{"compound": "GaBa (100) surface", "space_group": "I4/mmm", "system": "7.3 Å film", "method": "HSE06", "remark": "doubtful: it includes the strain energy of another functional's geometry", "surface energy γ [J/m^2]": 0.61}
{"compound": "In2Hf", "space_group": "P4/mmm", "method": "PBEsol", "electronic DOS in a window of about ±0.4 eV centered on the Fermi energy [states/eV per atom]": 0.679}
{"compound": "Ge2As2Te5", "space_group": "P-3m1", "system": "Sb replacing As, 1 in 8", "method": "SOGGA", "remark": "doubtful: it includes the strain energy of another functional's geometry", "substitutional energy [eV]": -0.13}
{"compound": "Pt2Sn2VSe10", "space_group": "P-3m1", "system": "neutral vanadium self-interstitial, 45-atom cell", "method": "r2SCAN+D3(BJ)", "electronic DOS in a window of about ±0.4 eV centered on the Fermi energy [states/eV per atom]": 0.329, "spin polarization near the Fermi level [%]": 51.26, "total magnetic moment per cell [μB]": 7.239, "maximum local spin moment [μB]": 2.051}
{"compound": "Ga10PdLa2", "space_group": "I4/mmm", "method": "PET-OMat-S (machine-learned potential)", "lowest optical-branch frequency at the BZ center (negative for an imaginary mode) [cm-1]": 36.57}
{"compound": "HfCrFeAl", "space_group": "F-43m", "system": "(110) surface, 6.5 Å film", "method": "r2SCAN", "remark": "doubtful: the cell isn't fully relaxed", "total magnetic moment per atom [Bohr magnetons per atom]": 1.23}
{"compound": "Cd2SeS", "space_group": "P-4m2", "method": "LDA", "remark": "doubtful", "ε_∞ (isotropic average)": 8.753, "zero-frequency electronic refractive index (directional average)": 2.959, "observed": "Cd2SeS (alloy, P63mc): refractive index 2.35 (film, transmission)"}
{"compound": "InAl5N6", "space_group": "P3m1", "system": "neutral N vacancy (site 1 of 6), 48-atom cell, from the pure elements", "method": "PET-OMat-S (machine-learned potential)", "E_form [eV]": 4.54}